r²SCAN+rVV10 run on Al₃B₃N₄As₂ (No. 156), under biaxial strain of -1.5% in the (0001) plane finished: unit-cell parameter a = 2.905 Å, unit cell dimension c = 18.04 Å, calculated density = 4.020 g/cm3, average nearest-neighbor distance = 1.757 Å, d_min(As–first shell) = 1.940 Å, first-shell As bond distance (max.) = 2.016 Å
DFT-LDA run on VSn₂S₆ (No. 148) finished: DOS near EF (about ±0.2 eV) = 0.416 states/eV per atom
DFT (PBEsol) run on Cu₃AsSeS₃ (No. 39) finished: atomic volume = 18.7 Å3/atom
DFT (PBEsol) run on Pb₃Mg₃S₂Se₄ (No. 164) finished: orientationally averaged effective hole mass (harmonic average) = 0.203 m₀
DFT (r2SCAN) run on Hg2Cd3Se4Te (Imm2), +1% biaxial strain in the (100) plane finished: first-shell Cd bond distance (max.) = 2.817 Å, εzz (z normal to the (100) plane) = -0.975 %
MACE-MPA-0 (machine-learned potential) run on Sn2Ge3SSe4 (R3m) finished: elastic modulus C44 = 15.43 GPa, Poisson's ratio (Voigt–Reuss–Hill average) = 0.295, longitudinal wave speed cL in a polycrystal = 2.883 km/s, aggregate shear-wave velocity VS = 1.555 km/s, Debye temperature derived from elastic moduli = 177.2 K
hybrid DFT (HSE06) run on Ag3AsS4 (Pmn21), +4.5% shear strain between [100] and [010] finished: calculated direct gap Eg,dir = 1.699 eV, orientationally averaged effective hole mass (harmonic average) = 0.975 m₀, E_strained − E_unstrained = 1.926 meV per atom, τ_shear = 0.597 GPa
DFT (r2SCAN) run on CdMnTe₂ (No. 8), under biaxial strain of -2% in the (001) plane finished: calculated energy gap = 1.62 eV [experiment: unstrained CdMnTe2 (alloy, F-43m): band gap = 2.2 eV (293 K, optical absorption edge)]